Computed values

HSE06@PBE gives the (11-20) surface of Pb2SSe in R-3m (8.6 Å film) an ionization potential of 5.03 eV. PBE predicts that the LuTaO4(001) surface in P2/c (10.5 Å film) has an ionization potential of 6.56 eV. HSE06@PBE predicts that the ordered ZnS0.5Se0.5(11-20) surface in P3m1 (3.9 Å film) has an ionization potential of 6.95 eV. HSE06@PBE predicts that the CsKS(110) surface in F-43m (8.2 Å film) has an ionization potential of 3.96 eV. r2SCAN gives a sheet of 3R-WS2 in R3m (1 layer) an ionization potential of 5.90 eV. In experiments on WS2 (R3m), the ionisation energy is 5.74 eV (film, 1 layer). PBE+D3(BJ) predicts that a freestanding sheet of ordered BiSbSe1.5S1.5 in Cm (2 layers) (remark: doubtful) has an ionization potential of 5.68 eV. LDA predicts that the IrAgTe4(010) surface in P21/c (6.6 Å film) has an ionization potential of 4.81 eV. SCAN predicts that the ordered Sc0.5In0.5N(110) surface in P4/mmm (9.1 Å film) has an ionization potential of 3.92 eV. PBEsol gives the ordered SrHf0.5Ti0.5O3(100) surface in I4/m (5.6 Å film) an ionization potential of 5.39 eV. PBE+D3(BJ) predicts that a freestanding sheet of gamma-GaSe (4 layers) (remark: doubtful) has an ionization potential of 5.24 eV. In experiments on GaSe (P-6m2), the ionisation energy is 5.4 eV (ultraviolet photoemission in ultrahigh vacuum). PBEsol predicts that a sheet of Bi2S3 has an ionization potential of 5.90 eV. LDA gives the (001) surface of rock-salt RbBr in Fm-3m (17.0 Å film) an ionization potential of 5.75 eV. LDA predicts that the ordered SrSe0.5S0.5(110) surface in P4/mmm (9.3 Å film) has an ionization potential of 4.32 eV. r2SCAN+D3(BJ)-ATM predicts that the C(110) surface in Fd-3m (8.8 Å film, hydrogen-capped) has an ionization potential of 3.12 eV. WC gives the rock-salt PbSe(001) surface in Fm-3m (9.3 Å film) an ionization potential of 4.60 eV. PBE predicts that the LiH(001) surface in Fm-3m (16.1 Å film) has an ionization potential of 4.10 eV. optB88-vdW predicts that a sheet of BiBr3 has an ionization potential of 7.45 eV. LDA predicts that the alpha-quartz SiO2(0001) surface in P3221 (7.4 Å film) has an ionization potential of 8.72 eV. Experiment gives SiO2 (amorphous) an ionisation energy of 9.4 eV. rev-vdW-DF2 predicts that the CaTlScN2(11-20) surface in R3m (5.1 Å film) has an ionization potential of 3.93 eV. r2SCAN gives the (001) surface of rock-salt AgBr in Fm-3m (8.8 Å film) an ionization potential of 5.70 eV. In the lab, AgBr (Fm-3m) shows an ionisation energy of 6 eV (photoemission threshold). revPBE+D3(BJ) predicts that the In2GaSbAs2(11-20) surface in P3m1 (6.6 Å film) has an ionization potential of 4.72 eV. RPBE gives the Al2NP(11-20) surface in R3m (5.2 Å film) an ionization potential of 5.04 eV. LDA gives a slab model of the (001) surface of Ba2SnO4 (about 13 Å thick, with Pb for the outermost Ba) an ionization potential of 5.43 eV. PBE gives a freestanding sheet of MoSeTe in P63mc (1 layer) (remark: doubtful) an ionization potential of 5.50 eV. HSE06@PBE predicts that the NaLaO2(11-20) surface in R-3m (7.2 Å film) has an ionization potential of 4.84 eV. HSE06@PBE gives a sheet of MoO2Br2 in Cc (1 layer) an ionization potential of 7.62 eV. rSCAN gives the CuPt-ordered In0.5Ga0.5P(11-20) surface (6.0 Å film) an ionization potential of 5.59 eV. PBE predicts that the YAgTe2(100) surface in P-421m (13.8 Å film) has an ionization potential of 5.27 eV. optB88-vdW gives a sheet of Ti2CO2 in I-4m2 (2 layers) an ionization potential of 7.01 eV. rev-vdW-DF2 gives the rock-salt ZnO(110) surface (15.1 Å film) an ionization potential of 5.43 eV. As measured, ZnO (P63mc) has an ionisation energy of 7.82 eV (photothreshold). PBE gives the wurtzite ZnTe(10-10) surface (11.1 Å film) an ionization potential of 5.11 eV. In experiments on ZnTe (cubic), the ionisation energy is 5.76 eV (298 K, photoelectric threshold). PBEsol gives the ordered InP0.2As0.2Sb0.6(11-20) surface in R3m (6.7 Å film) an ionization potential of 4.79 eV.